According to PBEsol, Y2ScAlO6 (P-6m2, #187) has a V/N of 12.5 Å³ per atom.

According to RPBE, ordered NiPtGe0.5Si1.5 (Pm, #6) (uniaxial [010] strain of -1.6%) has a V/N of 14.5 Å³ per atom.

According to PET-OMat-S (machine-learned potential), MoSnS4 (Cmmm, #65) has a V/N of 21.8 Å³ per atom.

At the PET-MAD-S 1.6 (machine-learned potential) level, KLiAgI3 (Pmm2) shows a V/N of 35.6 Å³ per atom.

At the PET-OMat-S (machine-learned potential) level, MgGa3 (Pm-3m, #221) shows a V/N of 18.9 Å³ per atom.

At the PBE level, vanadyl molybdate (VMoO5) (I4mm, #107) shows a V/N of 16.7 Å³ per atom. Experiment gives VMoO5 (P4/n) a volume of 13.30 Å³/atom (diffraction).

At the SevenNet-l3i5 (machine-learned potential) level, ordered Sn0.5Ge0.5Se0.5Te0.5 (P4mm, #99) shows a V/N of 29.0 Å³ per atom.

According to PET-OMat-S (machine-learned potential), Cd6SSe2Te3 (P3m1, #156) has a V/N of 32.4 Å³ per atom.

According to PET-OMat-S+D3(BJ) (machine-learned potential), ordered CoGe0.25Si0.75 (R3, #146) (+2% (10-10) biaxial strain) has a V/N of 11.1 Å³ per atom.

According to PBEsol, C7Si3 (R3m, #160) has a V/N of 8.6 Å³ per atom.

According to PET-MAD-S 1.6 (machine-learned potential), ThPb (Pm-3m, #221) has a V/N of 30.1 Å³ per atom. In experiments on ThPb (I41/amd), the volume is 29.15 Å³/atom (diffraction).

At the PBEsol level, BaNbIr6Si4 (P6/mmm) shows a V/N of 16.2 Å³ per atom.

According to r²SCAN, Si2N2O (Cmc21) (-1% biaxial strain in the (100) plane) has a V/N of 11.7 Å³ per atom. As measured, unstrained Si2N2O (Cmc21) has a volume of 11.81 Å³/atom (diffraction).

According to GFN1-xTB (tight binding), B7N6As (I-4m2, #119) has a V/N of 7.1 Å³ per atom.

According to SevenNet-l3i5 (machine-learned potential), Cd2STe (R3m) (at 1.5 GPa) has a V/N of 30.0 Å³ per atom.

At the PET-MAD-S 1.6 (machine-learned potential) level, zirconium carbide (ZrC) (P6_3mc, #186) (-1% (0001) biaxial strain) shows a V/N of 16.3 Å³ per atom. When unstrained ZrC (Fm-3m) is measured, the volume is 12.98 Å³/atom (298 K, diffraction).

At the SevenNet-0 (machine-learned potential) level, ordered Cs0.5K0.5F (R-3m, #166) shows a V/N of 24.0 Å³ per atom.

According to PBE, PdCuAl4 (P4/mmm, #123) has a V/N of 17.0 Å³ per atom.

According to PBEsol, Bi2RuAlO6 (R-3, #148) has a V/N of 11.5 Å³ per atom.

According to PET-OMAD-S (machine-learned potential), ordered Hf0.5Ti1.5N (Amm2, #38) (+0.5% (010) biaxial strain) has a V/N of 12.9 Å³ per atom.

At the r²SCAN level, Cs2PtC2 (P-3m1, #164) (-1.5% (10-10) biaxial strain) shows a V/N of 28.9 Å³ per atom. Experiment gives unstrained Cs2PtC2 (P-3m1) a volume of 28.71 Å³/atom (diffraction).

At the PBEsol level, ordered W0.125Mo0.875N (P3m1, #156) (-0.5% (0001) biaxial strain) shows a V/N of 9.8 Å³ per atom.

According to PBEsol, Mg6N2PSb (P4/mmm, #123) (uniaxial [110] strain of -1.2%) has a V/N of 15.2 Å³ per atom.

According to PBEsol, BaRu2P2 (I4/mmm, #139) has a V/N of 19.2 Å³ per atom.